DFT (PBE) gives silicon dioxide in P6222 (+0.8% (11-20) biaxial strain) a calculated band gap of 5.48 eV. In the lab, SiO2 (P3221) shows an optical gap of 8.5 eV (the onset of absorption, not the exciton's peak, at 80 K, by optical absorption, on a single crystal).

rev-vdW-DF2 gives h-BN in P63/mmc (-1% biaxial strain in the (0001) plane) a calculated band gap of 3.57 eV. Experimentally, unstrained BN (h-BN, P63/mmc) has a band gap of 6.1 eV.

r2SCAN+D3(BJ) predicts that GaB5N4P2 in Amm2 has an electron effective mass of 0.28 m_e.

DFT (PBEsol) gives LuYO3 in P3m1 ((0001) in-plane biaxial strain of +2%, no out-of-plane cell relaxation) a mean distance to the nearest neighbour of 2.253 Å and a shortest distance from Lu to its first shell of neighbours of 2.168 Å.

PBE+D3 predicts that a 2D sheet of ordered Mg0.5Cd0.5I2 (remark: without LO-TO splitting) has a highest zone-center phonon of 257 cm-1.

DFT-LDA gives SiC in P-6m2 (remark: doubtful: it includes the strain energy of another functional's geometry) an energy relative to the P63mc structure of 1284 meV/atom.

DFT (PBEsol) predicts that Lu2NbVO8 in I-4 has a calculated band gap of 2.74 eV.

DFT-LDA predicts that Pb3HfTi2O9 in Cm has an electron effective mass of 0.80 m_e.

DFT (PBE) gives ordered Hf0.75Zr0.25O2 in P-4m2 (-1% (001) biaxial strain) an electron effective mass of 1.05 m_e.

SCAN predicts that Li2ZnSnS4 in I-4 (remark: doubtful: it includes the strain energy of another functional's geometry) has a formation energy of -1.04 eV/atom.

PET-OMat-S (machine-learned potential) gives CsCu2I3 in Cmcm (+2.25% biaxial strain in the (010) plane) a volume of 38.3 Å³/atom. Measurements on unstrained CsCu2I3 (Cmcm) find a volume of 35.30 Å³/atom (diffraction).

DFT (PBE) predicts that Mg2SnGeO6 in R3 has a volume of 10.7 Å³/atom.

rev-vdW-DF2 gives 1T-chromium diselenide a volume of 19.8 Å³/atom.

EAM (force field) gives NiFe in P-6m2 ([1-100], [0001] shear strain component = +3%) an energy relative to the unstrained cell of 1.135 meV/atom and a shear stress of 1.043 GPa.

DFT (PBE) gives hafnium orthosilicate in Cmmm (+1.2% (001) biaxial strain) a volume of 10.6 Å³/atom. As measured, unstrained HfSiO4 (I41/amd) has a volume of 10.73 Å³/atom (diffraction).

GW (G0W0 from PBE) predicts that Al3AsSb2 in P3m1 has a calculated band gap of 0.92 eV.